First-principles data

r2SCAN predicts that RuTiZrSr3O9 (P3m1, trigonal) has a magnetic moment of 0.13 μ_B/atom. SevenNet-l3i5+D3(BJ) (machine-learned potential) gives KBiO2 (P4mm) (remark: doubtful: it relaxed to a cell whose proportions differ from the given one's by over 8%) a V/N of 17.7 Å3/atom. When KBiO2 (C2/c) is measured, the volume is 18.92 Å³/atom (diffraction). PBE+D3(BJ) gives hafnium ditelluride (HfTe2) (P-3m1, trigonal) (+1% biaxial strain in the (0001) plane) (remark: without LO-TO splitting) a highest Γ-point phonon frequency of 182 cm-1. rigid-ion Morse (force field) gives ordered Mg0.5Zn0.5O (P4/mmm, tetragonal) (-1.5% uniaxial strain along [110]) a V/N of 9.2 Å3/atom. PBE predicts that Ni3RuLi3O8 (R-3m, rhombohedral) has a V/N of 9.6 Å3/atom. PBEsol gives wurtzite cadmium sulphide (P6_3mc, hexagonal) (-2.4% uniaxial strain along [11-20]) (remark: doubtful) a one-third of the trace of the high-frequency dielectric tensor of 6.299 and a zero-frequency electronic refractive index (directional average) of 2.510. In experiments on unstrained CdS (P63mc), the refractive index is 2.32. In experiments on unstrained CdS (wurtzite, P63mc), the electronic permittivity is 5.32 (298 K). PET-OMat-S (machine-learned potential) gives Sn2Au3Ag3 (R-3m, rhombohedral) a single-crystal elastic constant C11 of 92.97 GPa, a single-crystal elastic constant C12 of 73.56 GPa, a single-crystal elastic constant C13 of 57.94 GPa, a single-crystal elastic constant C33 of 104.3 GPa and a single-crystal elastic constant C44 of 3.19 GPa. LDA gives titanium monoboride (TiB) (Pnma, orthorhombic) (-0.5% biaxial strain in the (001) plane) a lattice parameter a of 5.981 Å, a cell length b of 2.993 Å, a lattice constant c of 4.502 Å, a ρ of 4.835 g/cm³, an average distance from each atom to its closest neighbor of 2.043 Å and a minimum first-shell distance around B of 1.779 Å. In the lab, TiB (Pnma) shows a = 6.14, b = 3.06, c = 4.57 Å (polycrystal, Debye-Scherrer X-ray powder diffraction, on the paper's own axes). In the lab, unstrained TiB (Pnma) shows a density of 4.57 g/cm³. SevenNet-l3i5 (machine-learned potential) gives NbWO5 (I4mm) a V/N of 19.3 Å3/atom. r²SCAN+D3(BJ) gives selenium (Se) (P3_121, trigonal) (+2% uniaxial strain along [11-20]) a V/N of 27.0 Å3/atom. As measured, unstrained Se (P3121) has a volume of 27.26 Å³/atom (diffraction). PBE predicts that GaAlB2N4 (P1) (P1 order with 58% unlike pairs) has a conduction-band effective mass of 0.56 m0. PBE predicts that ordered Ta0.5Nb0.5P (Imm2, orthorhombic) (Imm2 order with 33% unlike pairs) has a V/N of 15.9 Å3/atom. PET-OMat-S (machine-learned potential) gives rocksalt vanadium mononitride a longitudinal sound velocity vl (polycrystalline) of 8.842 km s⁻¹, a polycrystalline transverse sound velocity of 4.909 km s⁻¹ and a Debye temperature from elastic constants of 789.1 K. When it is measured, the Debye temperature is 527 K (NaCl type, 298 K, diffraction, X-ray Debye-Waller factors). HSE06@PBE gives silver tellurite (Ag2TeO3) (C2/m, monoclinic) (-3% uniaxial strain along [100]) a calculated minimum vertical band gap of 2.514 eV. PET-OMat-S+D3(BJ) (machine-learned potential) gives CuPt-ordered InP0.5As0.5 a V/N of 27.0 Å3/atom. PBEsol predicts that anatase TiO2 (I41/amd) has a lattice parameter a of 3.770 Å, a lattice constant c of 9.553 Å, a ρ of 3.908 g/cm³, an average distance from each atom to its closest neighbor of 1.928 Å, a minimum first-shell distance around O of 1.928 Å and a maximum distance from O to its first-shell neighbors of 1.982 Å. In the lab, it shows a = 3.785, c = 9.513 Å (anatase, powder, diffraction database) and a density of 3.9 g/cm³ (anatase, theoretical density). PBEsol predicts that ZnNaP (P4/nmm, tetragonal) (+3% uniaxial strain along [001]) (remark: doubtful) has a static dielectric constant of 18.2. PET-OMat-S (machine-learned potential) gives CuCoLa2Sb4 (P-4m2, tetragonal) a lowest optical-branch frequency at the BZ center (negative for an imaginary mode) of 33.16 cm-1. PBE predicts that Sr2GaTaO6 (I4/m) (+1% biaxial strain in the (001) plane) has a lattice parameter a of 5.675 Å, a lattice constant c of 7.956 Å, a ρ of 6.763 g/cm³, an average distance from each atom to its closest neighbor of 2.130 Å, a minimum first-shell distance around O of 1.986 Å and a maximum distance from O to its first-shell neighbors of 2.036 Å. Measurements on unstrained Sr2GaTaO6 (I4/m) find a = 5.575, c = 7.895 Å (298 K, diffraction). Stillinger-Weber (force field) gives ordered Cd0.5Zn0.5S (P3m1, trigonal) (+2% biaxial strain in the (0001) plane) a V/N of 22.7 Å3/atom. PBE predicts that scandium tantalate (ScTaO4) (P2_1/c, monoclinic) (-1.2% biaxial strain in the (001) plane) has a lattice parameter a of 7.362 Å, a cell length b of 5.131 Å, a lattice constant c of 7.641 Å, a ρ of 6.769 g/cm³, an average distance from each atom to its closest neighbor of 1.957 Å and a minimum first-shell distance around Sc of 2.046 Å. vdW-DF-cx predicts that Al6RhIr (P-6m2, hexagonal) (remark: doubtful: it includes the strain energy of another functional's geometry) has a ΔHf of -0.50 eV/atom. PET-OMAD-S (machine-learned potential) gives a freestanding sheet of MoSSe (+1.2% biaxial strain in its plane) (remark: without LO-TO splitting) a highest Γ-point phonon frequency of 424 cm-1. r2SCAN gives a freestanding sheet of SnTiS4 (+1.2% biaxial strain in its plane) an ionization potential of 6.86 eV. PW91 predicts that rhombohedral bismuth (+3% uniaxial strain along [1-100]) (remark: doubtful: this method may have relaxed the cell to another structure than the given one) has a V/N of 37.3 Å3/atom. As measured, unstrained Bi (R-3m) has a volume of 35.38 Å³/atom (diffraction). LDA gives germanium monosulfide (GeS) (R3m, rhombohedral) a Hill shear modulus of 42.14 GPa, a Young's modulus (Voigt–Reuss–Hill average) of 101.8 GPa, a single-crystal elastic constant C11 of 135.9 GPa, a single-crystal elastic constant C12 of 30.66 GPa, a single-crystal elastic constant C13 of 37.04 GPa and a single-crystal elastic constant C33 of 67.32 GPa. PBE predicts that a freestanding sheet of AlInCdSe4 has a conduction-band effective mass of 0.15 m0. PBE gives NbRuSr2O6 (P4/mmm, tetragonal) (+2% uniaxial strain along [110]) a lattice parameter a of 4.054 Å, a lattice constant c of 7.955 Å, a ρ of 5.910 g/cm³, an average distance from each atom to its closest neighbor of 2.142 Å, a minimum first-shell distance around Sr of 2.717 Å and a maximum distance from Sr to its first-shell neighbors of 2.969 Å. PBEsol predicts that BaSrZr2O6 (P4/mmm) (+2.4% uniaxial strain along [001]) has a strain energy of 6.949 meV per atom and a σ (uniaxial, tension positive) of 6.419 GPa. PBE gives Mg2Sn3O5 (R3m) a ΔHf of -1.57 eV/atom. SCAN gives TaC2 (P6/mmm) a density of electronic states g(E) within roughly 0.2 eV on either side of the Fermi level of 0.424 states/eV per atom and a ⟨vF⟩ of 8.114 10⁵ m/s. PBE gives MgTe (Fm-3m) (+1% biaxial strain in the (001) plane) a strain energy of 1.682 meV per atom and a mean in-plane stress σ∥ (positive = tensile) of 0.955 GPa.